Computed values

compound & space group & case & experimental value & theory & result \\
\hline
wurtzite aluminium nitride & P6$_3$mc & 15 GPa & AlN (P63mc) at ambient pressure: shear modulus = 131 GPa, C11 = 410 GPa; AlN (hexagonal, P63mc) at ambient pressure: Young's modulus = 350 GPa (ceramic, approximate); AlN (wurtzite, P63mc) at ambient pressure: C12 = 149 GPa (298 K), C13 = 100 GPa (300 K), C33 = 395 GPa & PET-OMAD-S (machine-learned potential) & G$_{VRH}$ 115.1 GPa; Young's modulus E in the Hill approximation 300.2 GPa; elastic stiffness constant C$_{11}$ 439.0 GPa; elastic stiffness constant C$_{12}$ 198.1 GPa; elastic stiffness constant C$_{13}$ 159.0 GPa; elastic stiffness constant C$_{33}$ 394.9 GPa \\
Cu3Au-type Ag$_3$Au & - & - & - & PET-OMAD-S (machine-learned potential) & G$_{VRH}$ 41.59 GPa; Young's modulus E in the Hill approximation 112.1 GPa; elastic stiffness constant C$_{11}$ 161.5 GPa; elastic stiffness constant C$_{12}$ 103.4 GPa; elastic stiffness constant C$_{44}$ 52.93 GPa; ν$_H$ 0.348 \\
B1 Ga1 P2 & R3m & uniaxially strained by +1.5% along [11-20] & - & DFT (PBEsol) & G$_{VRH}$ 79.17 GPa; Young's modulus E in the Hill approximation 190.8 GPa; ΔE vs. the undeformed cell 1.894 meV atom⁻¹; axial stress under uniaxial loading (tensile positive) 2.700 GPa; ν$_H$ 0.205 \\
TaMoC2 & P-3m1 & - & - & SevenNet-0 (machine-learned potential) & G$_{VRH}$ 113.3 GPa; Young's modulus E in the Hill approximation 302.3 GPa; elastic stiffness constant C$_{11}$ 410.3 GPa; elastic stiffness constant C$_{12}$ 205.2 GPa; elastic stiffness constant C$_{13}$ 241.2 GPa; elastic stiffness constant C$_{33}$ 582.7 GPa \\
Al1 Ga1 P2 & P3m1 & (0001) biaxial strain, ε = +1% & - & DFT (PBEsol) & G$_{VRH}$ 47.35 GPa; Young's modulus E in the Hill approximation 118.7 GPa; elastic stiffness constant C$_{11}$ 148.2 GPa; elastic stiffness constant C$_{12}$ 51.17 GPa; elastic stiffness constant C$_{13}$ 37.28 GPa \\
wurtzite zinc(II) oxide & P6$_3$mc & (0001) biaxial strain, ε = -0.5% & unstrained ZnO (P63mc): C11 = 209.7 GPa (single crystal, 300 K); unstrained ZnO (wurtzite, P63mc): Young's modulus = 126 GPa (single crystal, average computed from measured stiffnesses), C13 = 106.1 GPa (298 K); unstrained ZnO (zincite, P63mc): shear modulus = 46.8 GPa (single crystal, 298 K), C12 = 121.1 GPa (single crystal, 298 K) & DFT (PBEsol) & G$_{VRH}$ 39.06 GPa; Young's modulus E in the Hill approximation 107.8 GPa; elastic stiffness constant C$_{11}$ 204.1 GPa; elastic stiffness constant C$_{12}$ 128.8 GPa; elastic stiffness constant C$_{13}$ 114.8 GPa \\
CuAu-ordered AlGaAs$_2$ & P-4m2 & - & - & DFT (PBEsol) & G$_{VRH}$ 40.91 GPa; Young's modulus E in the Hill approximation 102.9 GPa; frequency of the highest optical mode at Γ in the computed cell 367.6 cm^-1; ΔE$_{mix}$ vs. F-43m GaAs and F-43m AlAs 4.447 meV atom⁻¹; ν$_H$ 0.258; aggregate compressional wave velocity V$_P$ 5.285 km/s \\
scheelite strontium tungsten oxide & I4$_1$/a & - & - & PET-OMAD-S (machine-learned potential) & G$_{VRH}$ 30.36 GPa; Young's modulus E in the Hill approximation 79.54 GPa; elastic stiffness constant C$_{11}$ 116.8 GPa; elastic stiffness constant C$_{12}$ 64.03 GPa; elastic stiffness constant C$_{13}$ 42.93 GPa; elastic stiffness constant C$_{33}$ 101.0 GPa \\
ZnGeN2 & R-3m & - & - & PET-MAD-S 1.6+D3(BJ) (machine-learned potential) & G$_{VRH}$ 111.2 GPa; Young's modulus E in the Hill approximation 286.4 GPa; elastic stiffness constant C$_{11}$ 459.9 GPa; elastic stiffness constant C$_{12}$ 153.4 GPa; elastic stiffness constant C$_{13}$ 90.70 GPa; elastic stiffness constant C$_{33}$ 445.4 GPa \\
B1 Ca1 Ge1 H1 & P3m1 & - & - & DFT (PBEsol) & G$_{VRH}$ 68.02 GPa; Young's modulus E in the Hill approximation 159.1 GPa; elastic stiffness constant C$_{11}$ 217.1 GPa; elastic stiffness constant C$_{12}$ 36.61 GPa; elastic stiffness constant C$_{13}$ 34.20 GPa \\
NaCl-type strontium sulphide & - & - & - & DFT (PBEsol) & G$_{VRH}$ 34.62 GPa; Young's modulus E in the Hill approximation 85.38 GPa; elastic stiffness constant C$_{11}$ 123.1 GPa; elastic stiffness constant C$_{12}$ 18.38 GPa; elastic stiffness constant C$_{44}$ 26.09 GPa; ν$_H$ 0.233 \\
Bi2 La3 Sr1 & Immm & - & - & SevenNet-0 (machine-learned potential) & G$_{VRH}$ 8.58 GPa; Young's modulus E in the Hill approximation 24.03 GPa; frequency of the highest optical mode at Γ in the computed cell 117.2 cm^-1; ΔE$_{mix}$ vs. I4/mmm Sr$_2$Bi and I4/mmm La$_2$Bi 80.28 meV atom⁻¹; ν$_H$ 0.400; aggregate compressional wave velocity V$_P$ 2.684 km/s \\